Calculated properties

We ran DFT (PBE) on thiospinel CoNi₂S₄ and found that its volume is 14.8 Å³ per atom.
We ran DFT (PBEsol) on Cs₂Cd₂Br₃F₃ (space group R3̄m) and found that its volume is 25.1 Å³ per atom.
When TiSnS₄ (space group I4̄) (+3% uniaxial strain along [001]) is calculated with PET-OMAD-S (machine-learned potential), the volume is 25.6 Å³ per atom.
When HfCu (space group R3̄m) is calculated with DFT (PBEsol), the volume is 17.3 Å³ per atom.
When ordered Sn₀.₅Ge₀.₅Sb₂Te₄ (space group Cm) (-1.5% biaxial strain in the (100) plane) is calculated with PET-OMAD-S+D3(BJ) (machine-learned potential), the volume is 28.6 Å³ per atom.
We ran DFT (r2SCAN) on ordered InGa₀.₅Al₀.₅O₃ (space group Cm) and found that its volume is 11.6 Å³ per atom.
We ran PET-MAD-S 1.6 (machine-learned potential) on Rb₆AuCuO₂ (space group P6̄m2) and found that its volume is 34.4 Å³ per atom.
We ran MACE-MPA-0 (machine-learned potential) on NaNbO3 (space group R3c) and found that its volume is 12.6 Å³ per atom. Experiment gives it a volume of 11.93 Å³/atom (84 K, diffraction).
When PbMgS₂ (space group R3m) (at 3 GPa) is calculated with DFT-LDA, the volume is 25.9 Å³ per atom.
We ran DFT (PBE) on ordered Zr₀.₅Ti₀.₅GeSi (space group F222) (-1.5% biaxial strain in the (001) plane) and found that its volume is 16.0 Å³ per atom.
When ordered Ga₀.₅Al₀.₅N (space group P3m1) is calculated with PET-OMAD-S (machine-learned potential), the volume is 10.9 Å³ per atom.
We ran DFT (PBE) on HfO₂ (hafnium(IV) oxide) (space group Pca2₁) (+3% biaxial strain in the (001) plane) and found that its volume is 11.9 Å³ per atom. As measured, unstrained HfO2 (P21/c) has a volume of 11.53 Å³/atom (diffraction).
When PbSrFeBiO₆ (space group F4̄3m) (at 3 GPa) is calculated with CHGNet 0.3.0 (machine-learned potential) (remark: not the ground state), the volume is 13.7 Å³ per atom.
When monoclinic dilithium carbonate (-1.5% biaxial strain in the (100) plane) is calculated with PET-OMat-S (machine-learned potential), the volume is 9.9 Å³ per atom. When unstrained Li2CO3 (C2/c) is measured, the volume is 9.74 Å³/atom (diffraction).
We ran DFT (r2SCAN) on rock-salt SnTe (space group Fm-3m) (+2.4% uniaxial strain along [110]) and found that its volume is 32.6 Å³ per atom. Experiment gives unstrained SnTe (Fm-3m) a volume of 31.55 Å³/atom (diffraction).
When Sc₅Al₂N₇ (space group R3̄m) is calculated with MACE-MPA-0 (machine-learned potential), the volume is 10.6 Å³ per atom.
When HfTiN (space group Pmn2₁) (-1.6% uniaxial strain along [010]) is calculated with DFT (r2SCAN), the volume is 13.8 Å³ per atom.
We ran GFN1-xTB (tight binding) on TiMo₃S₄Se₄ (space group Pm) (remark: doubtful: it relaxed to a cell whose proportions differ from the given one's by over 8%) and found that its volume is 18.9 Å³ per atom.
We ran vdW-DF-cx on InBaH3 (space group Pm-3m) and found that its volume is 15.8 Å³ per atom.
When Ba₂Hf₂P₃F₃ (space group P6̄m2) is calculated with DFT (PBEsol), the volume is 21.9 Å³ per atom.
We ran MACE-MPA-0+D3(BJ) (machine-learned potential) on MgCdZn2O4 (space group Pm) and found that its volume is 13.1 Å³ per atom.
We ran rigid-ion Morse (force field) on SrZrO3 (space group P4mm) (remark: doubtful) and found that its volume is 14.4 Å³ per atom. Measurements on SrZrO3 (Pnma) find a volume of 13.79 Å³/atom (diffraction).
We ran DFT (PBEsol) on PbSiAs₂ (space group R3m) and found that its volume is 26.8 Å³ per atom.
We ran DFT-LDA on CaF2-type cobalt disilicide and found that its volume is 12.3 Å³ per atom. As measured, it has a volume of 12.87 Å³/atom (diffraction).
We ran DFT (PBE) on RuNiSi₂ (space group P4/mmm) and found that its volume is 12.0 Å³ per atom.
When rock-salt zirconium(III) nitride (space group Fm3̄m) (+0.75% uniaxial strain along [001]) is calculated with DFT (PBEsol), the volume is 11.9 Å³ per atom. In experiments on unstrained ZrN (Fm-3m), the volume is 11.99 Å³/atom (diffraction).
We ran PBE+D3(BJ) on MoSeTe (space group P3̄m1) (-2.4% biaxial strain in the (0001) plane) and found that its volume is 21.1 Å³ per atom.
When VHfCN (space group R3m) (-1.5% biaxial strain in the (0001) plane) is calculated with WC, the volume is 10.1 Å³ per atom.
We ran DFT (PBEsol) on ordered Na₀.₅Li₀.₅Pd₃ (space group C2/m) (-2% biaxial strain in the (001) plane) and found that its volume is 14.4 Å³ per atom.
When AlCl₃ (aluminium trichloride) (space group C2/m) (+1% biaxial strain in the (001) plane) is calculated with PBE+D3(BJ), the volume is 22.6 Å³ per atom. In the lab, unstrained AlCl3 (C2/m) shows a volume of 22.09 Å³/atom (diffraction).
When NiFe (space group C2/m) (+0.75% biaxial strain in the (100) plane) is calculated with DFT (PBE), the volume is 11.5 Å³ per atom. Experiment gives unstrained NiFe (P4/mmm) a volume of 11.49 Å³/atom (diffraction).
When Hf₅Ge₃ (space group P6₃/mcm) (-1% biaxial strain in the (10-10) plane) is calculated with PET-OMat-S (machine-learned potential), the volume is 19.0 Å³ per atom.